Simulation summary

* rhombohedral ordered Mg0.5Zn0.5O (11-20) (space group R3m, rhombohedral), 8.1 Å film: GGA-PBEsol electron affinity 3.6 eV
* trigonal AlGa2N3 (space group P3m1, trigonal), neutral aluminum-on-gallium antisite (site 3 of 4), 36-atom cell: GGA-PBE mean outward shift of the defect site's first shell of neighbours -0.054 Å, largest shift of a host atom 0.061 Å
* rhombohedral ordered In0.5Ga0.5Se0.5Te0.5 (space group R3m, rhombohedral): MACE-MPA-0+D3(BJ) (machine-learned potential) lowest optical phonon at the zone centre (negative if imaginary) 46.75 cm⁻¹
* Ta3GeSi5, thin film exposing the (001) face, about 13 Å thick ({0001} on the underlying hexagonal axes): GGA-PBEsol work function 4.3 eV
* cubic PdCdLi2 (space group Fm-3m, cubic): r²SCAN density of states within about 0.4 eV of the Fermi level 0.297 states/eV per atom
* orthorhombic Al2NP (space group Pmn21, orthorhombic): MACE-MPA-0 (machine-learned potential) formation energy -0.8 eV/atom
* CdCl2-type nickel iodide (space group R-3m, rhombohedral), two-dimensional structure, 1 layer: LDA (remark: not the ground state; doubtful: it includes the strain energy of another functional's geometry) formation energy -0.3 eV/atom
* InGe2NbO8 (space group I-4m2): SevenNet-l3i5+D3(BJ) (machine-learned potential) volume 12 Å³/atom
* orthorhombic BiLiCl2Br2 (space group Cmmm, orthorhombic), two-dimensional structure, 2 layers: PBE+D3(BJ) computed smallest direct gap 3.108 eV
* defect chalcopyrite zinc gallium selenide (space group I-4, tetragonal): GGA-PBE density 4.932 g/cm³, mean distance to the nearest neighbour 2.460 Å, lattice constant a 5.629 Å, lattice constant c 11.07 Å, mean distance from Ga to its 4 nearest neighbours 2.455 Å [experimental value: density = 5.21 g/cm³ (defect chalcopyrite, structure type marked uncertain), a = 5.496, c = 10.99 Å (defect chalcopyrite, 298 K, structure uncertain)]
* Zr10SiAsSb6 (space group P-31m): r²SCAN density of states within about 0.4 eV of the Fermi level 0.455 states/eV per atom
* rhombohedral ordered MgS0.5Se0.5 (space group R-3m, rhombohedral): GGA-PBEsol formation energy -1.4 eV/atom
* orthorhombic NiCoFe2B2 (110) (space group Fmm2, orthorhombic), 3.6 Å film: GGA-PBEsol surface energy 2.8 J/m2
* monoclinic Ag3LiBr4 (010) (space group C2/m, monoclinic), 6.1 Å film: PET-MAD-S 1.6 (machine-learned potential) surface energy 0.4 J/m2
* orthorhombic Al5Pt2NiCoRu (space group Amm2, orthorhombic): GGA-PBEsol magnetic moment 0.1 μB/atom
* InGaN2 (space group Pmc21), (010) surface, 5.9 Å film: GGA-PBE ionization potential 5.1 eV
* ordered AlTe0.5Se0.125S0.375, neutral selenium-on-tellurium antisite (site 1 of 2) in a sheet, 32-atom cell: GGA-PBEsol (remark: doubtful) electron affinity 3.9 eV
* titanium dioxide-B (100), 17.5 Å film: vdW-DF-cx (remark: doubtful: a label or description may not fit the structure that was computed) ionization potential 5.9 eV [experimental value: TiO2 (anatase, I41/amd): ionisation energy = 7.3 eV (valence band maximum relative to vacuum)]
* monoclinic Ti2Sc2O7 (space group C2/m, monoclinic): GGA-PBEsol formation energy -3.4 eV/atom
* monoclinic ordered Ge0.5Si0.5O2 (001) (space group P21/c, monoclinic), 9.4 Å film: GGA-PBEsol computed smallest direct gap 2.472 eV
* monoclinic ScYSi2O7 (space group C2/m, monoclinic), neutral oxygen-site vacancy (site 5 of 5), 44-atom cell, from the pure elements: SevenNet-l3i5 (machine-learned potential) formation energy 6.3 eV
* Ta2CS (space group R-3m), (11-20) surface, 14.6 Å film: r²SCAN work function 4.0 eV
* hexagonal germanium carbide (space group P-6m2, hexagonal), two-dimensional structure, 2 layers: HSE06@PBE (remark: doubtful) ionization potential 5.0 eV
* trigonal Al3NPAs (11-20) (space group P3m1, trigonal), 7.3 Å film: SCAN electron affinity 3.8 eV
* Al3P2As (space group P3m1), (11-20) surface, 5.9 Å film: PBE+D3(BJ) (remark: doubtful: it includes the strain energy of another functional's geometry) surface energy 1.1 J/m2
* 3R-molybdenum disulfide (space group R3m, rhombohedral), two-dimensional structure, 3 layers: GGA-PBE (remark: doubtful) ionization potential 5.1 eV [experimental value: MoS2 (2H monolayer, P63/mmc): ionisation energy = 6.02 eV (monolayer, UPS)]
* matlockite-type BaFCl, fluorine-site oxygen, 12.5% O: PBEsol+D3(BJ) computed widest gap near the Fermi level 4.883 eV, computed gap between filled and empty levels 0.301 eV
* CuPt-ordered InGaSb2 (space group R3m): PET-MAD-S 1.6 (machine-learned potential) volume 32 Å³/atom
* orthorhombic ordered W0.75Mo0.25O3 (space group Pmm2, orthorhombic), neutral hydrogen interstitial, 32-atom cell: GGA-PBE net spin moment of the cell 1 μB
* rhombohedral ordered Ga0.5Al0.5P0.5As0.5 (space group R3m, rhombohedral), aluminum-site tin, 1 in 7: rSCAN (remark: doubtful: it includes the strain energy of another functional's geometry) substitution energy 2.4 eV
* hexagonal TiMgB4 (11-20) (space group P6/mmm, hexagonal), 4.5 Å film: LDA work function 4.8 eV
* Ga2AlAs2N (space group Pm): PET-OMat-S (machine-learned potential) formation energy -0.3 eV/atom